Simulation summary

[LDA] rhombohedral ZrSiC₂ (space group No. 160): volume per atom = 13 Å³/atom
[MACE-MPA-0 (machine-learned potential)] trigonal Cd₂CaAs₂ (space group No. 164), +3% biaxial strain in the (0001) plane: volume per atom = 26 Å³/atom [experiment: unstrained Cd2CaAs2 (P-3m1): volume = 23.99 Å³/atom (diffraction)]
[PET-OMat-S (machine-learned potential)] monoclinic Se (space group No. 12), at 3 GPa (remark: doubtful: it relaxed to a cell whose proportions differ from the given one's by over 8%): volume per atom = 22 Å³/atom [experiment: Se (P21/c) at ambient pressure: volume = 30.13 Å³/atom (diffraction)]
[PBEsol] monoclinic Cu₅Ag₃O₄ (space group No. 8), -1.5% biaxial strain in the (001) plane: volume per atom = 14 Å³/atom
[LDA] Ge2SiC (space group R3m), at 4 GPa: volume per atom = 15 Å³/atom
[PET-OMAD-S (machine-learned potential)] θ-Al2O3 (space group C2/m), +1% uniaxial strain along [001]: volume per atom = 9 Å³/atom [experiment: unstrained Al2O3 (C2/m): volume = 9.37 Å³/atom (diffraction)]
[MACE-MPA-0 (machine-learned potential)] CuGaO2 (space group P4/mmm): volume per atom = 10 Å³/atom [experiment: CuGaO2 (R-3m): volume = 11.32 Å³/atom (diffraction)]
[r2SCAN] orthorhombic SnInCu₃Ni₃ (space group No. 25): volume per atom = 15 Å³/atom
[PBEsol] cubic SnC (space group No. 225): volume per atom = 13 Å³/atom
[LDA] tetragonal Al₂YLaO₆ (space group No. 123): volume per atom = 10 Å³/atom
[PBEsol] orthorhombic Ni₅CoFe₂ (space group No. 47), -2.4% biaxial strain in the (100) plane: volume per atom = 10 Å³/atom
[PBEsol] GaAlO3 (space group Cm), +0.75% biaxial strain in the (001) plane: volume per atom = 10 Å³/atom
[PET-MAD-S 1.6 (machine-learned potential)] ScHf5 (space group P-62m), at 3 GPa: volume per atom = 22 Å³/atom
[r2SCAN] trigonal GaBP₂ (space group No. 164): volume per atom = 14 Å³/atom
[PBE+U] monoclinic VCuOF₄ (space group No. 14): volume per atom = 13 Å³/atom
[MACE-MPA-0 (machine-learned potential)] stannite Cu2MnSnS4 (space group I-42m), +1% biaxial strain in the (110) plane: volume per atom = 21 Å³/atom
[PBEsol] rhombohedral GaIn₃As₄ (space group No. 160), +0.8% biaxial strain in the (0001) plane: volume per atom = 27 Å³/atom
[EAM (force field)] orthorhombic W₂Ta (space group No. 69), -2.4% uniaxial strain along [001]: volume per atom = 16 Å³/atom
[PBE] CdSnF6 (space group R-3): volume per atom = 17 Å³/atom [experiment: volume = 15.06 Å³/atom (diffraction)]
[optB88-vdW] trigonal Zr₂SeTe₃ (space group No. 156): volume per atom = 31 Å³/atom
[r2SCAN] orthorhombic PbTiBa₂O₆ (space group No. 38): volume per atom = 15 Å³/atom
[r2SCAN] monoclinic Sc₃InO₆ (space group No. 6): volume per atom = 13 Å³/atom
[r2SCAN] Li2PdAg (space group Fm-3m): volume per atom = 14 Å³/atom
[LDA] orthorhombic PtRu₃ (space group No. 25): volume per atom = 14 Å³/atom